First-principles data

HSE06 gives CdInPS (space group R3m) (no spin) a calculated electronic band gap of 1.32 eV.

HSE06 gives BP (space group P6<sub>3</sub>/mmc) a calculated electronic band gap of 1.16 eV. Measurements on BP (adamantine, F-43m) find a band gap of 2.0 eV (300 K).

HSE06 gives CuAu-ordered GaAs<sub>0.5</sub>P<sub>0.5</sub> a calculated electronic band gap of 1.90 eV. Measurements on GaAs0.5P0.5 (alloy, F-43m) find a band gap of 2.0 eV (300 K).

HSE06 gives IrPO<sub>4</sub> (space group Imma) a calculated electronic band gap of 3.34 eV.

HSE06 predicts that BaGe<sub>2</sub>O<sub>5</sub> (space group Cmce) has a calculated electronic band gap of 3.96 eV.

r²SCAN predicts that Zr<sub>2</sub>Rh<sub>5</sub>PtB (space group I4mm) has a calculated electronic band gap of 0.00 eV.

r²SCAN predicts that ScVC<sub>2</sub> (space group P-6m2) has a calculated electronic band gap of 0.00 eV.

DD-r²SCANH with spin-orbit coupling predicts that SrMo<sub>2</sub>O<sub>7</sub> (space group P2<sub>1</sub>/c) has a calculated electronic band gap of 6.47 eV.